BLYP gives Cu3V [P63/mmc, #194] a magnetic moment of 0.00 μB per atom.
MEAM (force field) gives Ni9Co2Mn [I4/mmm, #139] (I4/mmm-type order, 67% pairs of dissimilar atoms) a transverse speed of sound in a polycrystal of 3.136 km/s and an elastic Debye temperature of 467.9 K.
PBEsol+D3(BJ) predicts that Ba2Mg4PbSn3 [P-4m2] has a density of states within about 0.2 eV of the Fermi level of 0.221 states/eV per atom.
DFT-r2SCAN predicts that V4NiCoSe8 [P-1, #2] (under 5 GPa) has a lattice constant a of 6.515 Å, a lattice constant b of 6.673 Å, a lattice constant c of 6.704 Å, a density of 6.976 g/cm³, a mean distance to the nearest neighbour of 2.402 Å and a shortest distance from Ni to its first shell of neighbours of 2.406 Å.
DFT-PBEsol predicts that VSe [P63/mmc, #194] (remark: not the ground state) has a density of states within about 0.2 eV of the Fermi level of 0.977 states/eV per atom, a mean Fermi velocity of 2.249 10⁵ m/s, a spin polarisation near the Fermi level of 44.27 % and a largest spin moment on one atom of 1.723 μB.
LMBJ predicts that Ga2AsPO6 [R3m, #160] has a theoretical smallest direct gap of 4.649 eV.
TM predicts that NbGdBa2O6 [Fm-3m, #225] has a largest spin moment on one atom of 6.732 μB.
DFT-PBEsol predicts that thortveitite-type Mg2As2O7 [C2/m] has an onset of strong absorption (10 per μm) of 4.490 eV, a reflectance at 589 nm of 9.775 %, a refractive index at 589 nm of 1.910, an extinction coefficient at 589 nm of 0.000, a refractive index at 193 nm of 1.935 and an extinction coefficient at 193 nm of 0.431.
DFT-PBEsol gives NiZrGe [P4/nmm, #129] (under 15 GPa) a volume of 14.3 Å³ per atom.
revTPSS predicts that Pt2Ta [Fd-3m, #227] has a volume of 16.2 Å³ per atom. When Pt2Ta (Cmcm) is measured, the volume is 15.90 Å³/atom (diffraction).
HSE06+D3 predicts that WSSe [P3m1] has a theoretical smallest direct gap of 1.200 eV. As measured, WSSe (alloy, P63/mmc) has an optical gap of 1.77 eV (1 layer, micro-photoluminescence peak).
DFT-HSE06 gives CuBa2H6 [I4/mmm, #139] a density of states within about 0.2 eV of the Fermi level of 0.092 states/eV per atom.
DFT-PBEsol gives Al2Cu2NiPtTi2 [P-4m2, #115] (remark: without LO-TO splitting) a highest zone-center phonon of 330 cm⁻¹.
rev-vdW-DF2 gives SeS [P1, #1] (+1% biaxial strain parallel to (001)) (remark: doubtful: it relaxed to a cell whose proportions differ from the given one's by over 8%) a hole mass (harmonic mean over directions) of 0.463 m_e, an energy relative to the unstrained cell of 0.203 meV/atom and a mean in-plane stress, positive in tension of 0.209 GPa.
DFT-HSE06 predicts that LiYbSe2 [R-3m] has an elastic constant C13 of 20.34 GPa, an elastic constant C33 of 72.69 GPa, an elastic constant C44 of 20.38 GPa, a Poisson's ratio (Hill average) of 0.239, a longitudinal speed of sound in a polycrystal of 3.655 km/s and a transverse speed of sound in a polycrystal of 2.140 km/s.
PET-OMat-S (machine-learned potential) predicts that Cu9InSn2 [P-6m2] has an elastic constant C44 of 37.53 GPa and a Poisson's ratio (Hill average) of 0.420.
HSE06+D3(BJ) predicts that C18H12N2O2 [P-1, #2] has a theoretical smallest direct gap of 1.916 eV. In experiments on C18H12N2O2 (P-1), the optical gap is 2.1 eV (film, UV-Vis absorption onset).
DFT-r2SCAN predicts that Ba2PtCuSb2 [P-6m2] has a formation energy of -0.98 eV per atom.
DFT (LDA) gives GaAlZn2Ag2Se6 [P1, #1] (uniaxial strain ∥ [010]: -4.5%, transverse dimensions constant) a theoretical band gap of 0.28 eV.
DFT-HSE06 gives NiPtBi3 [P21/m] a density of states within about 0.2 eV of the Fermi level of 0.416 states/eV per atom.
rVV10 gives SnNbTeS2Se [Cm, #8] a volume of 27.2 Å³ per atom.
MS0 predicts that AlCo2Zr [P4/mmm, #123] (P4/mmm-type order, 67% pairs of dissimilar atoms) has a magnetic moment of 0.29 μB per atom. As measured, AlCo2Zr (L2_1, Fm-3m) has a saturation moment per atom of 0.152 μB.
HSE12s predicts that WTi2Al3 [Amm2] (+2.4% uniaxial strain along [001]) has a density of states within about 0.2 eV of the Fermi level of 0.452 states/eV per atom.
DFT-r2SCAN predicts that In4Pt3Pd [Im-3m, #229] (-0.75% [110] uniaxial strain) has a volume of 17.6 Å³ per atom.
DFT-r2SCAN gives AlZnCo2Ir2Ti2 [P-4m2, #115] a lattice constant a of 4.229 Å, a lattice constant c of 5.971 Å, a density of 10.73 g/cm³ and a mean distance to the nearest neighbour of 2.579 Å.
DFT-PBEsol gives AlZnRhIr [P-43m, #215] a density of states within about 0.4 eV of the Fermi level of 0.314 states/eV per atom and an energy relative to the F-43m order of -4.614 meV/atom.
DFT-PBEsol predicts that cubic perovskite ZrBaO3 (-3% (110) biaxial strain, out-of-plane dimension fixed) has a hole mass (harmonic mean over directions) of 1.211 m_e, an energy relative to the unstrained cell of 34.76 meV/atom and a mean in-plane stress, positive in tension of -13.66 GPa.
rSCAN gives PdTe [F-43m, #216] a density of states within about 0.2 eV of the Fermi level of 0.795 states/eV per atom and an energy relative to the P63/mmc structure of 189.2 meV/atom.
DFT-r2SCAN gives Nb2SeS [Cm, #8] (-2% biaxial strain parallel to (001)) a density of states within about 0.4 eV of the Fermi level of 0.605 states/eV per atom, an energy relative to the unstrained cell of 14.80 meV/atom and a mean in-plane stress, positive in tension of -6.896 GPa.
HSE06+D3(BJ) gives C4H6 [C2/m, #12] (-0.75% biaxial strain parallel to (001)) an electron effective mass of 0.66 electron masses.
HSE06+D3(BJ) predicts that H2Hg2O3 [P-3m1, #164] has a theoretical band gap of 0.00 eV.
mBEEF predicts that AlGaZn2La [Imm2, #44] has a density of states within about 0.2 eV of the Fermi level of 0.287 states/eV per atom.